L12 Pt₃Ge (space group Pm3̄m) by DFT (r2SCAN) => volume per atom 15.2 Å³ per atom
AgV₃ (space group Cmmm) by hybrid DFT (HSE06) => volume per atom 14.2 Å³ per atom
Cd₂AsI (space group I4̄2d), at 2 GPa by DFT (r2SCAN) => volume per atom 32.2 Å³ per atom
Cu₃K₃P₂ (space group R3̄m), at 2 GPa by PET-OMat-S+D3(BJ) (machine-learned potential) => volume per atom 20.9 Å³ per atom; vs measured: Cu3K3P2 (R-3m) at ambient pressure: volume 23.53 Å³/atom (diffraction)
TiSrLi₂O₄ (space group I4̄2m) by PBEsol+D3(BJ) => volume per atom 11.4 Å³ per atom
LaAuZn2Ga (space group I-4m2) by SevenNet-l3i5 (machine-learned potential) => volume per atom 20.6 Å³ per atom
In₂AlRhMg₂ (space group C2/m) by DFT (PBEsol) => volume per atom 19.3 Å³ per atom
CuNi₆Ta (space group P6̄m2) by SCAN+rVV10 => volume per atom 11.1 Å³ per atom
Be₃Hg₂MgS₆ (space group Cm) by SevenNet-0 (machine-learned potential) => volume per atom 19.5 Å³ per atom
WV3C4 (space group P-6m2) by r2SCAN+D3(BJ)-ATM => volume per atom 9.5 Å³ per atom
GaAlSb₂ (space group P4̄m2) by DFT (r2SCAN) => volume per atom 29.2 Å³ per atom
Bi₆CaSr₃ (space group C2) by MACE-MPA-0 (machine-learned potential) => volume per atom 36.1 Å³ per atom
KLiI2 (space group Cmcm) by DFT (PBEsol) => volume per atom 36.3 Å³ per atom
CuAg₃La₂ (space group Cm) by PET-OMat-S (machine-learned potential) => volume per atom 23.6 Å³ per atom
Li₂Hf (space group P6/mmm) by PET-MAD-S 1.6 (machine-learned potential) => volume per atom 18.6 Å³ per atom
IrRh₅ (space group P4/mmm) by DFT (r2SCAN) => volume per atom 13.8 Å³ per atom